Q: What does HSE06 give for TaCoSe5 [Cmcm] ([100] axis strained uniaxially by +0.75%)?
A: The density of states within about 0.4 eV of the Fermi level is 0.336 states/eV per atom.

Q: What does vdW-DF2 give for TaTiVHfS8 [P2/m]?
A: The density of states within about 0.4 eV of the Fermi level is 0.363 states/eV per atom, the spin polarisation near the Fermi level is 47.84 % and the largest spin moment on one atom is 1.661 μB.

Task: estimate the MS0 result for ZrCo6P4 [P-6m2] ((10-10)-plane biaxial strain: -1.2%).
Answer: density of states within about 0.4 eV of the Fermi level 0.638 states/eV per atom

Q: What does r²SCAN give for Ni3PdPt4Pb4 [I4mm]?
A: The density of states within about 0.4 eV of the Fermi level is 0.742 states/eV per atom.

Task: estimate the r²SCAN result for Hf4MoSi3 [I4/mcm] ((110)-plane biaxial strain: -0.8%).
Answer: density of states within about 0.4 eV of the Fermi level 0.482 states/eV per atom, energy relative to the unstrained cell 2.637 meV/atom and mean in-plane stress, positive in tension -3.048 GPa

Task: estimate the vdW-DF result for TaTi4S7Se3 [P3m1].
Answer: density of states within about 0.4 eV of the Fermi level 0.363 states/eV per atom

Q: What does rev-vdW-DF2 give for CrTe2 [C2/m]?
A: The density of states within about 0.4 eV of the Fermi level is 0.554 states/eV per atom, the spin polarisation near the Fermi level is 49.45 % and the largest spin moment on one atom is 2.669 μB.

Task: estimate the optPBE-vdW result for pyrochlore Y2Ru2O7 ((001) plane strained biaxially by -3%, remaining dimensions unchanged).
Answer: density of states within about 0.4 eV of the Fermi level 0.694 states/eV per atom, spin polarisation near the Fermi level -12.96 % and largest spin moment on one atom 0.305 μB
In experiments on unstrained Y2Ru2O7 (cubic pyrochlore, Fd-3m), the ordered moment is 1.36 μB (for Ru, neutron powder diffraction).